{"compound": "rhombohedral CaGe(BO₃)₂", "space_group": "#148", "system": "temperature: 300", "method": "r2SCAN meta-GGA", "c-axis lattice thermal conductivity at room temperature from the Boltzmann transport equation with r2SCAN [W m-1 K-1]": 8.66}
{"compound": "rhombohedral MgIn₂Se₂I₂", "space_group": "#166", "method": "r2SCAN+rVV10", "B0 [GPa]": 23}
{"compound": "chalcopyrite GaAlAs₂", "method": "r2SCAN meta-GGA", "shear modulus of elasticity [GPa]": 46, "tensile modulus [GPa]": 115}
{"compound": "tetragonal cadmium diphosphide", "space_group": "#98", "method": "r2SCAN+rVV10", "computed lowest direct bandgap [eV]": 1.75, "experiment": "CdP2 (P43212): band gap 2.02 eV (single crystal, 293 K)"}
{"compound": "TiMo2C3", "space_group": "P-6m2", "method": "r2SCAN meta-GGA", "electrical resistivity of a square nanowire 8 nm wide at room temperature (r2SCAN, with any SOC correction) [μΩ·cm]": 43.3, "r2SCAN Drude scattering time τ of electrons at room temperature, including any SOC correction [fs]": 28.3, "phonon contribution to the resistivity at 77 K from Ziman's formula with the r2SCAN functional and any spin-orbit coupling (SOC) correction [μΩ·cm]": 1.27, "ωp (r2SCAN + SOC correction, if any) [eV]": 2.54, "temperature coefficient of the phonon-limited resistivity at room temperature [% per K]": 0.515, "maximum-to-minimum directional resistivity ratio from r2SCAN with any spin-orbit coupling correction": 2.87}
{"compound": "SnSb5Te4", "space_group": "I4/mmm", "method": "r2SCAN+rVV10", "plasma energy along the a direction [eV]": 7.39, "Drude plasma frequency for E ∥ b [eV]": 7.39, "plasma frequency along the c axis [eV]": 6.25, "ħω_p (largest principal component) [eV]": 7.39}
{"compound": "hexagonal Ca₄Mn₃O₃(BO₃)₃(CO₃)", "space_group": "#173", "method": "r2SCAN+U", "remark": "without scattering by spins", "directionally averaged isotopically pure lattice thermal conductivity κ_lat at room temperature from the Boltzmann transport equation with r²SCAN+U [W m-1 K-1]": 2.68}
{"compound": "Nd14Cu2P6S7", "space_group": "Pmmm", "method": "r2SCAN meta-GGA", "B0 [GPa]": 88}
{"compound": "monoclinic indium antimonate", "space_group": "#14", "system": "temperature: 300, bands: hse06, carriers: electrons, doping: 19", "method": "perturbation theory (r2SCAN)", "electronic contribution to the dielectric constant as entered in AMSET": 4.2}
{"compound": "trigonal Bi₄As₂Se₃", "space_group": "#164", "method": "r2SCAN+rVV10", "B0 [GPa]": 43}
{"compound": "monoclinic Na₂NiSnO₄", "space_group": "#10", "method": "r2SCAN+U", "net magnetic moment μ [μB per atom]": 0.00}
{"compound": "LiBe2BO4", "space_group": "I-42m", "method": "r2SCAN meta-GGA", "crystallographic density Dx [g/cm^3]": 2.99, "E_coh [eV atom⁻¹]": 6.08}
{"compound": "cubic MgZr₃CN₃", "space_group": "#221", "method": "r2SCAN meta-GGA", "net magnetic moment μ [μB per atom]": 0.00}
{"compound": "tetragonal Cu₄Ge", "space_group": "#87", "method": "r2SCAN meta-GGA", "net magnetic moment μ [μB per atom]": 0.00}
{"compound": "orthorhombic ScGaN₂", "space_group": "#33", "method": "r2SCAN meta-GGA", "computed lowest direct bandgap [eV]": 3.67}
{"compound": "monoclinic Be₂Ge₅N₈", "space_group": "#11", "system": "wavelength: 589", "method": "HSE06 with independent particles, at 589 nm", "refractive index n at 589 nm from the HSE06 band structure (below the direct band gap)": 2.16, "optical birefringence at λ = 589 nm calculated from HSE06 bands (provided ħω is below the direct bandgap)": 0.055}
{"compound": "Pd5CuHg3", "space_group": "Cmmm", "method": "r2SCAN meta-GGA", "crystallographic density Dx [g/cm^3]": 13.58, "decomposition energy (negative if stable) [meV atom⁻¹]": 20, "E_coh [eV atom⁻¹]": 3.04, "N(EF) [per eV per atom]": 0.28}
{"compound": "orthorhombic Sr₂CdBi₂", "space_group": "#36", "method": "r2SCAN+rVV10", "average volume per atom [Å^3/atom]": 34.9}
{"compound": "Co2Ni3Ag7Al4Ge2", "space_group": "P4/mmm", "method": "r2SCAN meta-GGA", "enthalpy of formation [eV atom⁻¹]": -0.24}
{"compound": "triclinic MgZr₄N₆", "space_group": "#2", "method": "HSE06 hybrid DFT", "net magnetic moment μ [μB per atom]": 0.00}
{"compound": "zinc-blende GaN", "space_group": "F-43m", "method": "DD-r2SCANH with spin-orbit coupling", "computed VBM–CBM gap [eV]": 3.43, "experiment": "band gap 3.3 eV (zincblende, 0 K, direct)"}
{"compound": "rhombohedral La₃Cu₃BiSb₃", "space_group": "#160", "method": "r2SCAN meta-GGA", "crystallographic density Dx [g/cm^3]": 7.40, "decomposition energy (negative if stable) [meV atom⁻¹]": 124, "E_coh [eV atom⁻¹]": 4.14, "N(EF) [per eV per atom]": 0.12}
{"compound": "rhombohedral Mo₂CH", "space_group": "#166", "method": "r2SCAN meta-GGA", "average volume per atom [Å^3/atom]": 9.5}
{"compound": "PbBi2Se4", "space_group": "R-3m", "method": "HSE06+D3", "average volume per atom [Å^3/atom]": 27.5}
{"compound": "cubic Co₂VSb", "space_group": "#225", "method": "r2SCAN meta-GGA", "average volume per atom [Å^3/atom]": 13.4}
{"compound": "tetragonal Pb₂TiVO₆", "space_group": "#99", "system": "double counting: following, bands: r2scan, kelvin: 600, wavelength: 633", "method": "r2SCAN+DMFT at 600 K with no U on the anions, paramagnetic, at long wavelengths", "DMFT refractive index n in the long-wavelength limit": 2.56}
{"compound": "rhombohedral Hg₂CdZnBr₈", "space_group": "#160", "method": "r2SCAN+rVV10", "computed VBM–CBM gap [eV]": 2.29}
{"compound": "Heusler Ru₂TiSn", "space_group": "#225", "method": "r2SCAN meta-GGA", "net magnetic moment μ [μB per atom]": 0.00}
{"compound": "monoclinic NiPt₂O₆", "space_group": "#15", "system": "temperature: 300, grain: 50", "method": "r2SCAN+U", "κL along c at room temperature (r2SCAN+U, phonon BTE) [W m-1 K-1]": 37.42, "r2SCAN+U lattice thermal conductivity at room temperature for a grain size of 50 nm, normalized to the bulk value [%]": 21}
{"compound": "triclinic MnTiGeO₅ (011̄)", "space_group": "#2", "method": "r2SCAN+U", "surface energy [J m⁻²]": 1.03}
{"compound": "monoclinic Cu₂BeRe₆Te₃S₈", "space_group": "#15", "method": "r2SCAN meta-GGA", "average volume per atom [Å^3/atom]": 22.7}
{"compound": "monoclinic ScHf₅N₅", "space_group": "#12", "method": "r2SCAN meta-GGA", "Drude plasma frequency calculated with r2SCAN [eV]": 4.12, "r2SCAN resistivity of a square wire of width 8 nm at room temperature [μΩ·cm]": 48.7, "phonon contribution to the resistivity at 77 K (Ziman formula, r2SCAN meta-GGA) [μΩ·cm]": 4.10, "τ_Drude (300 K, r2SCAN) [fs]": 8.3, "r2SCAN phonon-limited TCR at room temperature [% per K]": 0.426, "ratio of the largest to the smallest principal resistivity calculated with r2SCAN": 1.33}